## Na2CoSnO4 [C2/m], +2% biaxial strain in the (001) plane
PBEsol+U results
net magnetization: 0.38 μ_B/atom

## TiVO4 [Cmmm], +0.8% biaxial strain in the (100) plane
PBE results
net magnetization: 0.17 μ_B/atom

## Co2Au3In3 [P3m1], +1.5% uniaxial strain along [0001]
r2SCAN+rVV10 results
net magnetization: 0.43 μ_B/atom

## C14 Laves phase NbFe2 [P63/mmc], -1.5% biaxial strain in the (0001) plane
PBE results
remark: doubtful
net magnetization: 0.15 μ_B/atom

## MnFeCo2Ni4 [Pmm2], -2% uniaxial strain along [100]
PBEsol results
net magnetization: 1.39 μ_B/atom

## rhombohedral FeF3 [R-3c], +3.38% shear strain between [11-20] and [1-100]
r2SCAN results
net magnetization: 0.00 μ_B/atom

## L10 NiFe [P4/mmm], started as Cmmm
WC results
net magnetization: 1.58 μ_B/atom
measured: Fe0.5Ni0.5 (alloy, Fm-3m): saturation moment per atom = 1.69 μB (experimental value quoted from Swartzendruber et al.)

## La2Mn2O7 [Fd-3m]
vdW-DF-cx results
net magnetization: 0.55 μ_B/atom